## Y3Sb5O12 (space group P4mm)
HSE results
theoretical smallest direct band-gap energy Eg,dir: 1.47 eV

## Fe2RuRh (space group Fm-3m, no. 225), (110) facet, slab: large
the study of adsorption in BEEF-vdW (on RPBE's structures) results
σ_BEEF-vdW(ΔE_ads(N)): 0.29 eV
σ_BEEF-vdW(ΔE_ads(O)): 0.28 eV
spread of the difference between the N* and O* binding energies across the BEEF-vdW ensemble: 0.19 eV

## Sr3Cd2As2Se2 (space group R-3m, no. 166)
r2SCAN+rVV10 results
calculated density: 5.31 g/cm3
formation energy with respect to competing phases: 2 meV atom⁻¹
E_coh per atom: 3.72 eV atom⁻¹

## Ag4(SO4)Te (space group P213), (100) surface, another cut
r²SCAN results
specific surface energy: 0.5 J m⁻²

## Si3P4 (space group Pmn2_1, no. 31), (100) facet
r²SCAN results
specific surface energy: 0.9 J m⁻²

## AcNi2Sb2 (space group P4/nmm, no. 129)
r²SCAN results
atomic volume: 21 Å^3/atom

## CoTi7N8 (space group Fm-3m), (100) surface
r²SCAN results
remark: on the TiN side of (100), next to N and Ti
r2SCAN E_act for surface dissociation of H2 (gas-phase initial state): 0.76 eV
Ea(H2* dissociation, r2SCAN): 0.83 eV
energy of the H2 dissociation transition state with the r2SCAN functional: 0.76 eV
H2 dissociated-state energy with the fragments next to each other (r2SCAN meta-GGA): 0.63 eV

## Ba2Ga6Sn9Sb2 (space group F-43m, no. 216)
r2SCAN+rVV10 results
formation enthalpy: -0.3 eV atom⁻¹

## Sr3B2N4 (space group Pm-3m, no. 221)
r2SCAN+rVV10 results
theoretical VBM–CBM gap: 2.4 eV

## yttrium disilicate (space group C2/c, no. 15)
r2SCAN+rVV10 results
atomic volume: 12 Å^3/atom
experiment: Y2Si2O7 (C2/m): volume 12.91 Å³/atom (100 K, diffraction)

## Mg6Ti9N16 (space group R-3m, no. 166)
HSE results
theoretical VBM–CBM gap: 1.4 eV

## Rb2Zn6O7 (space group Pnnm, no. 58)
r2SCAN+rVV10 results
G-modulus: 44 GPa
Young's modulus (Y): 115 GPa

## KTa30W4Sb4 (space group P4/mmm, no. 123)
r2SCAN+rVV10 results
net magnetization: 0.0 μ_B/atom

## L10 FePd (space group P4/mmm), interstitial H
r²SCAN results
binding energy of a single interstitial H atom: -0.22 eV
volume occupied by a single inserted H atom: 1.7 Å^3
M_tot(host cell + one H atom) − M_tot(host cell): -0.30 Bohr magnetons
net moment loss −ΔM on addition of one H atom: 0.30 Bohr magnetons

## SrY4O6 (space group Cmcm, no. 63), (001) facet
r²SCAN results
specific surface energy: 0.9 J m⁻²

## Mn2In2Ti4N5 (space group P-3m1)
r²SCAN results
bulk modulus K: 135 GPa